Computed values

CsMgF3 [Pm-3m]
functional: SCAN
average volume per atom: 14.5 Å³/atom

ZnMgCl4 [#10]
functional: SevenNet-0+D3(BJ) (machine-learned potential)
average volume per atom: 22.0 Å³/atom

V3TaO8 [#47]
functional: PBE
average volume per atom: 10.7 Å³/atom

HfSe2O6 [#14]
functional: SevenNet-l3i5 (machine-learned potential)
average volume per atom: 16.8 Å³/atom

NbTl3Se4 [#217], (110)-plane biaxial strain: +1%
functional: PBE
average volume per atom: 32.8 Å³/atom

zirconium digermanide [#63], +2.4% uniaxial strain parallel to [100]
functional: PBEsol
average volume per atom: 17.9 Å³/atom
measured: unstrained ZrGe2 (Cmcm): volume 17.78 Å³/atom (diffraction)

NbHf5C6 [#12]
functional: MACE-MPA-0 (machine-learned potential)
average volume per atom: 12.4 Å³/atom

Fe3TlTe3 [P63/m], -1% uniaxial strain along [0001]
functional: PBEsol
average volume per atom: 21.6 Å³/atom
measured: unstrained Fe3TlTe3 (P63/m): volume 22.84 Å³/atom (diffraction)

sibirskite (CaHBO3), (001)-plane biaxial strain: -2%
functional: PBE
average volume per atom: 10.8 Å³/atom
measured: unstrained CaHBO3 (P21/c): volume 10.61 Å³/atom (diffraction)

Na2Ni2CS [P4mm], -1% biaxial strain in the (001) plane
functional: PBEsol
average volume per atom: 17.0 Å³/atom

HfZr2TiO8 [Cmm2], +2.4% biaxial strain in the (001) plane
functional: PBEsol
average volume per atom: 12.4 Å³/atom

VTiSi2 [Cmmm], +1.5% uniaxial strain along [001]
functional: MS2
average volume per atom: 13.8 Å³/atom

InCu2Ag3 [#187], (0001)-plane biaxial strain: +3%
functional: PET-OMat-S (machine-learned potential)
average volume per atom: 17.4 Å³/atom

AlGaCu2Te4 [#82]
functional: PBEsol
average volume per atom: 26.9 Å³/atom

ReSnS2Se2 [#156]
functional: r²SCAN+D3(BJ)
average volume per atom: 21.6 Å³/atom

B1 lanthanum phosphide
functional: PET-MAD-S 1.6 (machine-learned potential)
average volume per atom: 27.4 Å³/atom
measured: volume 27.34 Å³/atom (diffraction)

Hf5C2N3 [#139], -2.4% uniaxial strain parallel to [001]
functional: PBEsol
average volume per atom: 11.5 Å³/atom

bismuth oxyselenide [#139], (110)-plane biaxial strain: +1.2%
functional: PET-OMAD-S (machine-learned potential)
average volume per atom: 18.5 Å³/atom
measured: unstrained Bi2O2Se (I4/mmm): volume 18.49 Å³/atom (diffraction)

silver nitrite [#44], +1.2% uniaxial strain parallel to [100]
functional: r²SCAN+D4
average volume per atom: 13.0 Å³/atom
measured: unstrained AgNO2 (Imm2): volume 14.10 Å³/atom (diffraction)

WHfN2 [#164], (10-10)-plane biaxial strain: +0.5%
functional: PBEsol
average volume per atom: 10.8 Å³/atom

NbTaN2 [#44]
functional: r²SCAN
average volume per atom: 10.8 Å³/atom

B3PAsSb [Cm]
functional: PBEsol
average volume per atom: 14.1 Å³/atom

GaTl3Li4Se8 [#160]
functional: PBE
average volume per atom: 27.1 Å³/atom

TaSi [#65]
functional: PBE
average volume per atom: 15.8 Å³/atom

Pb6NiCo2Mn3 [#65]
functional: PBEsol
average volume per atom: 18.8 Å³/atom

Zn3Pb3STe5 [#156]
functional: PBEsol+D3(BJ)
average volume per atom: 33.7 Å³/atom

Mo4SSe7 [#8], (100)-plane biaxial strain: +2.4%
functional: GFN1-xTB (tight binding)
average volume per atom: 20.8 Å³/atom

zincblende SiGe
functional: PBEsol
average volume per atom: 21.5 Å³/atom

hafnium tetrachloride [#13]
functional: PBE+D3(BJ)
average volume per atom: 27.3 Å³/atom
measured: volume 27.35 Å³/atom (diffraction)

W2Ta5C7 [#166], (0001)-plane biaxial strain: +2.25%
functional: PBE
average volume per atom: 11.3 Å³/atom

HfV2WN4 [P3m1], at 4.5 GPa
functional: PET-OMAD-S (machine-learned potential)
average volume per atom: 9.4 Å³/atom

HfZrSi2 [#47]
functional: PBEsol
average volume per atom: 17.3 Å³/atom